foordite (SnNb<sub>2</sub>O<sub>6</sub>)
functional: HSE06+D3
atomic volume: 13 Å^3/atom
experiment: volume 12.87 Å³/atom (diffraction)

EuIn2As2 in P63/mmc
functional: RPBE
m<sub>spin</sub>(Eu): 6.83 μ_B

hexagonal NbSi<sub>2</sub>
functional: MS2
atomic volume: 14 Å^3/atom
experiment: volume 14.60 Å³/atom (diffraction)

Nb<sub>2</sub>AlC MAX phase in P6<sub>3</sub>/mmc, #194
functional: r2SCAN
atomic volume: 15 Å^3/atom

W in Im-3m
functional: PBE+D3
elastic tensor component C<sub>33</sub>: 549 GPa
elastic tensor component C<sub>44</sub>: 156 GPa
elastic tensor component C<sub>66</sub>: 156 GPa
experiment: C44 151 GPa (bcc, single crystal, 298 K)

rutile MgF2 in P42/mnm, on the r2SCAN structure
functional: r2SCAN with independent particles and r2SCAN's gap, at long wavelengths
refractive index n: 1.40
birefringence Δn: 0.0137
experiment: refractive index 1.389 (polycrystal, at 587.6 nm, hot-pressed, Irtran 1), size of the birefringence 0.012 (single crystal, green light, optically positive)

cubic KTaO<sub>3</sub>
functional: LDA
ε<sub>inf</sub>: 5.45
experiment: electronic permittivity 4.3 (single crystal, infrared reflectivity)

LiTi<sub>2</sub>O<sub>4</sub> spinel
functional: rev-vdW-DF2
longitudinal elastic wave velocity: 7.81 km s⁻¹
transverse acoustic velocity: 4.29 km s⁻¹
Debye temperature θ<sub>D</sub>: 646 K
experiment: Debye temperature 685 K (spinel, 10 K, calorimetric, specific heat T^3 term)

CsSnI3 in Pnma
functional: revPBE
remark: it relaxed far from the starting structure
calculated band-gap energy: 1.0 eV

zinc-blende GaN in F-43m
functional: OFR2
calculated band-gap energy: 1.6 eV
experiment: band gap 3.3 eV (zincblende, 0 K, direct)

wakefieldite (YVO<sub>4</sub>)
functional: optB86b-vdW
a: 7.135 Å
lattice parameter c: 6.288 Å
experiment: a = 7.1, c = 6.27 Å (X-ray diffraction)

B2 MgAg in Pm-3m, #221
functional: HSE06
a: 3.329 Å
experiment: a = 3.287 Å (CsCl type (B2))

YNiC2 in Amm2
functional: rVV10
a: 3.628 Å
cell length b: 4.532 Å
lattice parameter c: 6.068 Å
experiment: a = 3.573, b = 4.508, c = 6.035 Å (orthorhombic CeNiC2-type, Amm2 setting, powder XRD, on the paper's own axes)

andradite (Ca<sub>3</sub>Fe<sub>2</sub>Si<sub>3</sub>O<sub>12</sub>)
functional: revPBE
isotropic shear modulus: 70.6 GPa
polycrystalline Young's modulus E: 178 GPa
polycrystalline Poisson's ratio ν: 0.263
elastic tensor component C<sub>11</sub>: 224 GPa
elastic tensor component C<sub>12</sub>: 75.9 GPa
elastic tensor component C<sub>13</sub>: 75.9 GPa
experiment: shear modulus 90 GPa (andradite, garnet, single crystal, 298 K, 96 mol% andradite), C11 289 GPa (andradite, garnet, single crystal, 298 K, 96 mol% andradite), C12 92 GPa (andradite, garnet, single crystal, 298 K, 96 mol% andradite)

AlSb in F-43m
functional: vdW-DF2
a: 6.350 Å
experiment: a = 6.135 Å (zinc blende)

LiBa4Ta3O12 in P63mc
functional: HSE06+D3
static ε<sub>r</sub>: 32
experiment: LiBa4Ta3O12 (8H): static permittivity 28 (polycrystal, 298 K)

yellow-phase CsPbI<sub>3</sub>, at the r2SCAN+rVV10 geometry
functional: evGW0
calculated band-gap energy: 4.1 eV

dolerophanite (Cu<sub>2</sub>O(SO<sub>4</sub>))
functional: r2SCANh
formation energy from the elements: -1.2 eV/atom
experiment: formation enthalpy -223.8 kcal/mol (single crystal, 298 K)

K4 Nb2 S11 in Pca2<sub>1</sub>, #29
functional: BEEF-vdW
formation energy from the elements: -1.0 eV/atom

tetragonal ZnF<sub>2</sub>
functional: r2SCAN+D4
remark: the highest of several in any direction
ω<sub>LO</sub>(Γ): 512 1/cm

Gd1 Si1 in Pnma, #62
functional: revPBE+D3
m<sub>spin</sub>(Gd): 7.04 μ_B

α-MoO<sub>3</sub> in Pnma, #62
functional: SCAN
formation energy from the elements: -2.1 eV/atom
experiment: formation enthalpy -180 kcal/mol, or -1.95 eV/atom

GdAlO<sub>3</sub> perovskite in Pnma, #62
functional: PBE0
isotropic shear modulus: 123 GPa
polycrystalline Young's modulus E: 306 GPa
polycrystalline Poisson's ratio ν: 0.248
elastic tensor component C<sub>11</sub>: 301 GPa
elastic tensor component C<sub>12</sub>: 127 GPa
elastic tensor component C<sub>13</sub>: 122 GPa
experiment: shear modulus 120 GPa (perovskite, isotropic aggregate)

orthorhombic BeSiN<sub>2</sub>
functional: SCAN
formation energy from the elements: -1.4 eV/atom